Sc$_2$PtAg (P4/mmm, tetragonal) by PET-OMat-S (machine-learned potential) → volume 19 Å³ per atom
Mo3N (P6322) by r²SCAN → lowest optical phonon at the zone centre (negative if imaginary) 120.1 cm⁻¹
Mg$_2$Cd$_3$SeTe$_4$ (R3m, rhombohedral), +2.4% biaxial strain in the (10-10) plane, other dimensions held by PET-MAD-S 1.6 (machine-learned potential) (remark: without LO-TO splitting) → highest zone-center phonon frequency 288 cm⁻¹
AgSn$_3$ (R-3m, rhombohedral) by GGA-PBEsol → density of states within about 0.2 eV of the Fermi level 0.501 states/eV per atom, mean Fermi velocity 10.31 10⁵ m/s, elastic constant C11 84.69 GPa, elastic constant C12 43.50 GPa, elastic constant C13 56.33 GPa, elastic constant C33 64.84 GPa
MnBiSbO$_6$ (P312, trigonal) by rMS-RPBEl → volume 13 Å³ per atom
Ni$_2$Cu$_3$ (C2/m, monoclinic) by MACE-MPA-0 (machine-learned potential) → volume 12 Å³ per atom
Mg$_2$SeTe (R-3m, rhombohedral) by LDA → formation energy -1.0 eV per atom
InGaP$_2$ (Pmc2$_1$, orthorhombic) by GGA-PBEsol (remark: without LO-TO splitting) → highest zone-center phonon frequency 366 cm⁻¹ [experiment: InGaP2 (alloy, F-43m): highest zone-centre phonon 372 cm⁻¹ (infrared transmission)]